Computed values

## N (P63/mmc), at 1 GPa
HSE06+D3 results
mean atomic volume: 18.5 Å^3/atom

## In3Ga3NP4As (P1)
r²SCAN+D4 results
mean atomic volume: 21.2 Å^3/atom

## ZnCo8Nb3 (P3m1)
HSE06 hybrid DFT results
remark: doubtful
mean atomic volume: 13.3 Å^3/atom

## LiNbO3-type ZnGeO3 (R3c), biaxial ε∥ = -2.4%, (11-20) plane
DFT (PBEsol) results
mean atomic volume: 9.3 Å^3/atom

## HfTe (P4/nmm)
HSE06+D3(BJ) results
remark: doubtful: it relaxed to a cell whose proportions differ from the given one's by over 8%
mean atomic volume: 22.1 Å^3/atom

## C18H10Cl2N2O4 (P21/c), at 2 GPa
r²SCAN+D3(BJ) results
mean atomic volume: 9.1 Å^3/atom
experiment: C18H10Cl2N2O4 (P21/c) at ambient pressure: volume 10.73 Å³/atom (300 K, diffraction)

## Sc2MgO4 (Cmce)
SevenNet-0+D3(BJ) (machine-learned potential) results
mean atomic volume: 11.5 Å^3/atom

## LaNiO2 (P4/mmm), +1.6% uniaxial strain along [001]
HSE06 hybrid DFT results
mean atomic volume: 13.3 Å^3/atom